Computed values

Crystal; Symmetry; Case; measured; Theory; Remark; Result
NbNiGe; P4/nmm; -; -; PET-OMat-S (machine-learned potential); -; ΔE_f -0.46 eV/atom
Al2Ga2P3Sb; C2; under 6 GPa pressure; -; GFN1-xTB (tight binding); -; average volume per atom 21.2 Å³ per atom
H4KMgRb; I4mm; -; -; SCAN+rVV10; doubtful; harmonic average of the effective mass of holes over crystal directions 1.513 m_e
BaMgSiSn2; I-4m2; -; -; hybrid DFT (HSE06); -; softest optical mode frequency at q = 0 (negative if unstable) 30.66 cm⁻¹
AlB2Mn2 MAB phase; Cmmm; ε_biax = +3% in the (001) plane; -; DFT (r2SCAN); -; "longest B bond length in the first coordination shell 1.784 Å; (001) out-of-plane strain -1.359 %"
SrNiF6; R-3; -; -; DFT (PBEsol); -; "mass density 4.016 g cm⁻³; mean NN distance 1.868 Å; average nearest-neighbor distance at the 6-coordinate Sr site 2.466 Å"
NiIn2; P4/mmm; -; -; DFT (r2SCAN); -; softest optical mode frequency at q = 0 (negative if unstable) 78.03 cm⁻¹
BeCd2Se3; P3m1; -; -; evGW0@r2SCAN; -; calculated VBM–CBM gap 2.02 eV
Ru3Ti; Pm-3m; -; -; DFT (PBEsol); without LO-TO splitting; ω_max(Γ) 240 cm⁻¹
As4GaIn4P; R3m; -; -; DFT (r2SCAN); without LO-TO splitting; ω_max(Γ) 347 cm⁻¹
AuIr3; R-3m; ε_biax = +1% in the (0001) plane; -; SevenNet-0 (machine-learned potential); without LO-TO splitting; ω_max(Γ) 145 cm⁻¹
alpha-cristobalite GeO2; P41212; +2.25% uniaxial strain along [100]; unstrained GeO2 (P42/mnm): volume 9.20 Å³/atom (diffraction); hybrid DFT (HSE06); -; average volume per atom 15.9 Å³ per atom
CsH2I4Rb; I422; -; -; HSE06+BSE; -; "E_B of the lowest-lying direct exciton 0.822 eV; photon energy of the first optically allowed exciton resonance 3.896 eV; refractive index at 589 nm including excitonic effects 2.129"
CoScSi; P4/nmm; with the lattice vectors of LuCoSi; -; MS0; -; calculated VBM–CBM gap 0.00 eV
BiLuO3; R-3; under 2 GPa pressure; -; DFT (PBEsol); -; "softest optical mode frequency at q = 0 (negative if unstable) 102.1 cm⁻¹; mean clamped-ion dielectric constant 5.698; orientationally averaged refractive index in the long-wavelength limit 2.387; linear birefringence (e-ray index minus o-ray index) -0.054"
In3GaP2As2; Amm2; +1.12% shear strain between [100] and [010]; -; hybrid DFT (HSE06); -; softest optical mode frequency at q = 0 (negative if unstable) 49.05 cm⁻¹
BaCO3; R32; -; BaCO3 (Pnma): volume 15.22 Å³/atom (diffraction); DFT-LDA; -; average volume per atom 15.9 Å³ per atom
F6Li2Si; P-31m; -; -; DFT (PBEsol); -; electron effective mass 0.70 m_e
S2SnZn; P6_3mc; -; -; DFT-LDA; -; calculated direct band gap 1.329 eV
Cd2GeP4Sn; I-4; ε_biax = +2.4% in the (100) plane; -; DFT-LDA; -; calculated direct band gap 0.404 eV
Rb2HgGeSe4; I-42m; -1.5% biaxial strain in the (100) plane, other dimensions held; -; TASK; -; calculated direct band gap 2.578 eV
Co2ScSn; Fm-3m; ε_biax = -1.5% in the (001) plane; unstrained Co2ScSn (Fm-3m): saturation moment per atom 0.255 μB (at 4.2 or 5 K); LDA (VWN); -; net magnetic moment μ 0.25 Bohr magnetons per atom
GaB2P3; Imm2; -; -; r2SCANh; -; calculated VBM–CBM gap 1.18 eV
Cu3Ge2Ir4; P-3m1; -; -; MACE-MPA-0 (machine-learned potential); -; softest optical mode frequency at q = 0 (negative if unstable) 68.75 cm⁻¹
Hf2Ru; P-3m1; -; -; PBEsol+DMFT; -; "largest screened d-shell local moment in the paramagnetic phase 0.011 μ_B; maximum instantaneous local moment of a d shell 1.499 μ_B; quasiparticle mass enhancement 1.020"
chalcopyrite As2CdSn; I-42d; -; thermal conductivity 4 W/(m K) (chalcopyrite, 300 K), thermal conductivity 4 W/(m K) (298 K); DFT (PBEsol); -; "softest optical mode frequency at q = 0 (negative if unstable) 40.03 cm⁻¹; orientation-averaged phonon thermal conductivity at 300 K 7.864 W/(m·K); 300 K lattice thermal conductivity (LTC) transverse to the c axis 7.826 W/(m·K); κ_L along the c axis at 300 K 7.938 W/(m·K); Tr(κ_L)/3 at 300 K with zero isotopic mass variance 8.004 W/(m·K)"
Ba3S9SrTa2; P-3m1; -; -; DFT (PBEsol); -; bulk modulus B 49 GPa
In2O6Zn3; R3m; ε_biax = -1.5% in the (0001) plane; -; hybrid DFT (HSE06); -; "unit-cell parameter a 3.356 Å; c-axis lattice parameter 42.42 Å; mass density 6.281 g cm⁻³; mean NN distance 1.994 Å; shortest In–neighbor distance in the first coordination shell 1.938 Å; longest In bond length in the first coordination shell 2.212 Å"
rock-salt NaCl; Fm-3m; -; volume 22.43 Å³/atom (diffraction); DFT (r2SCAN); -; average volume per atom 21.7 Å³ per atom
monoclinic O4WZn; -; uniaxial [001] strain of -1.2%; unstrained O4WZn (P2/c): static permittivity 15 (microwave permittivity); DFT (PBEsol); -; static dielectric constant ε_0 18.6
Ag2Al4CuIr; P3m1; uniaxial [11-20] strain of +0.8%; -; PET-MAD-S 1.6 (machine-learned potential); -; average volume per atom 15.7 Å³ per atom
Cd2S3Sn; Immm; -; -; PET-MAD-S 1.6 (machine-learned potential); -; average volume per atom 21.6 Å³ per atom